First-principles data

At the r²SCAN level, hexagonal ThIr3B2 (P6/mmm) shows a computed bandgap energy of 0.00 eV. In experiments on it, the band gap is 0 eV (a metal, no gap).